Simulation summary

When rhombohedral OsTlO$_{3}$ (R-3) is calculated with HSE06 hybrid DFT, the calculated electronic band gap is 0.23 eV.
When orthorhombic W$_{4}$Mo$_{4}$Cr (100) (Fmmm) (8.8 Å thin film) is calculated with HSE12s, the calculated electronic band gap is 0.00 eV.
When tetragonal Sc$_{2}$PSb (P4/mmm) is calculated with rev-vdW-DF2, the calculated electronic band gap is 0.00 eV.
When Co3Si2Ge2 (Cm) is calculated with HSE06 hybrid DFT, the calculated electronic band gap is 0.00 eV.
When orthorhombic Ga$_{5}$P$_{2}$Sb$_{3}$ (100) (Imm2) (8.3 Å thin film) is calculated with HSEsol, the calculated electronic band gap is 1.41 eV. Measurements on GaP0.40Sb0.60 (alloy, zinc blende, F-43m) find a band gap of 1.04 eV (film, 300 K, spectroscopic ellipsometry).
We ran HSE06 hybrid DFT on tetragonal Hf$_{4}$Rh$_{3}$Zn (I4/mmm) and found that its calculated electronic band gap is 0.00 eV.
We ran HSE06 hybrid DFT on tetragonal Sn$_{5}$SSe$_{4}$ (100) (I4/mmm) (6.3 Å thin film) and found that its calculated electronic band gap is 0.00 eV.
We ran WC on orthorhombic Zn$_{8}$S$_{3}$O$_{2}$SeTe$_{2}$ (Pmm2) and found that its calculated electronic band gap is 0.00 eV.
When trigonal cobalt(II) fluorosulfate (P-3) is calculated with HISS, the calculated electronic band gap is 6.47 eV.
We ran HSE06 hybrid DFT on tetragonal RuNi$_{2}$Ga$_{3}$ (110) (P4/mmm) (8.5 Å thin film) and found that its calculated electronic band gap is 0.00 eV.
We ran HISS on monoclinic RuFeP$_{4}$ (110) (P2/m) (7.3 Å thin film) and found that its calculated electronic band gap is 0.22 eV.
We ran r2SCAN meta-GGA on BaMgO2 (Pnma) and found that its calculated electronic band gap is 3.74 eV.
We ran HSE06 hybrid DFT on the (10-10) surface of La2Cu3Al (P63/mmc) (4.8 Å film) and found that its calculated electronic band gap is 0.00 eV.
We ran r2SCAN meta-GGA on trigonal CaBe$_{2}$P$_{2}$ (P-3m1) and found that its calculated electronic band gap is 1.01 eV.
We ran HSE06 hybrid DFT on a slab cut parallel to the (10-10) plane of AuPd$_{2}$InSn$_{2}$ (film thickness ~12 Å, plane indexed on the ordered lattice, Bi replacing the outermost Sn atoms) and found that its calculated electronic band gap is 0.00 eV.
We ran HSE12+SOC on LaAgInGa (F-43m) and found that its calculated electronic band gap is 0.00 eV.